K1 Li1 O4 S1 (No. 173) / HSE06@PBE / theoretical VBM–CBM gap: 7.1 eV
NaLaSn2O6 (P4/mmm), at 12 GPa / PBEsol+D3(BJ) / theoretical VBM–CBM gap: 1.8 eV
Al1 As1 Ga1 N1 (No. 25), +1.5% [100] uniaxial strain / PW91 / theoretical VBM–CBM gap: 0.0 eV
quartz-type GeO2, ε_biax = -2% in the (10-10) plane / HSE06@PBE / theoretical VBM–CBM gap: 5.1 eV [observed: unstrained GeO2 (hexagonal, quartz type, P3121): band gap 6.6 eV]
Co1 Ni1 Si4 (No. 123) / revTPSS / theoretical VBM–CBM gap: 0.0 eV
cubic double perovskite Sr2ZnMoO6, under an applied pressure of 2 GPa / HSE06@PBE / theoretical VBM–CBM gap: 4.1 eV [observed: Sr2ZnMoO6 (I4/m) at ambient pressure: band gap 2.7 eV (powder, diffuse reflectance)]
ordered Ba0.5Sr0.5ZrO3 (No. 123), under an applied pressure of 12 GPa / HSE06@PBE / theoretical VBM–CBM gap: 5.3 eV
InAlO3 (R3c) / PBE0@PBE / theoretical VBM–CBM gap: 4.5 eV
Ga1 Os2 P1 (No. 4) / GGA-PBEsol / theoretical VBM–CBM gap: 0.2 eV
Hf2 O6 Pb1 Sr1 (No. 99) / LDA / theoretical VBM–CBM gap: 2.9 eV
matlockite-type SrFCl (P4/nmm) / GGA-PBEsol / theoretical VBM–CBM gap: 5.7 eV
Ba2 O6 Pb1 Sn1 (No. 65), constrained to the Ba2SnTiO6 lattice / HSE / theoretical VBM–CBM gap: 1.4 eV
Al1 Cu9 Ir1 Pt1 (No. 44), ε_biax = -4.5% in the (001) plane / LDA / theoretical VBM–CBM gap: 0.0 eV
Cu1 In1 Ni1 (No. 156) / RPBE / theoretical VBM–CBM gap: 0.0 eV
O6 Sb1 Sn2 Ta1 (No. 123), under an applied pressure of 8 GPa / GGA-PBEsol / theoretical VBM–CBM gap: 0.0 eV
As1 Lu1 O6 Pb2 (No. 123) / r²SCAN / theoretical VBM–CBM gap: 0.0 eV